NaCl-type lithium hydride, (110) facet, 5.6 Å thin film
functional: DFT (PBEsol)
CBM depth below vacuum: 1.2 eV

Ga2NP (P3m1, #156), neutral O interstitial, -4.5% biaxial strain in the (0001) plane, 36-atom supercell
functional: DFT (PBE)
electronic DOS in a window of about ±0.4 eV centered on the Fermi energy: 0.083 states/eV per atom

cubic Laves phase Rh2Y, neutral Y vacancy, 24-atom cell, Rh-rich growth conditions
functional: DFT (PBEsol)
E_form: 1.1 eV

lead zirconate titanate 50/50 (P4mm, #99), Sb incorporated on the Pb sublattice (site 2 of 2), 1/6 substitution
functional: PBE+rVV10L
computed widest DOS gap near the Fermi level EF: 1.864 eV
computed energy gap between occupied and unoccupied states: 0.000 eV

Pb5SeTe4 (R-3m)
functional: DFT (PBEsol)
isotropic shear modulus μ (Hill approximation): 27.63 GPa
Young's modulus E in the Hill approximation: 69.19 GPa
second-order elastic constant C11: 82.06 GPa
second-order elastic constant C12: 21.49 GPa
second-order elastic constant C13: 36.24 GPa

hexagonal nickel monosulfide
functional: DFT (PBE)
electronic DOS in a window of about ±0.4 eV centered on the Fermi energy: 0.709 states/eV per atom

In2ClBr (Amm2, #38), free-standing 2D crystal, 1-layer-thick film
functional: rev-vdW-DF2
energy of cleavage: 0.3 J/m^2

MnP-type nickel monosilicide (Pnma, #62), (001) facet, 11.2 Å thin film
functional: r2SCAN meta-GGA
electronic DOS in a window of about ±0.2 eV centered on the Fermi energy: 0.385 states/eV per atom

TiHfGe2O8 (Immm, #71), neutral O vacancy (next to 2 Ge and 1 Ti), 36-atom simulation cell
functional: r2SCAN meta-GGA
average outward displacement of the defect's nearest neighbors: 0.116 Å
maximum host-atom displacement: 0.396 Å

CuRuBC (Amm2, #38)
functional: MACE-MPA-0 (machine-learned potential)
ΔHf: 0.4 eV/atom

Ga2AsN (P-4m2, #115)
functional: RPBE
mixing energy relative to GaN and GaAs in the F-43m structure: 315.5 meV per atom

GaInN2 (P3m1, #156)
functional: PBE+D3(BJ)
computed widest DOS gap near the Fermi level EF: 0.368 eV
computed energy gap between occupied and unoccupied states: 0.368 eV
experiment: In0.5Ga0.5N (alloy, wurtzite, P63mc): band gap = 1.75 eV (film, 295 K, optical absorption)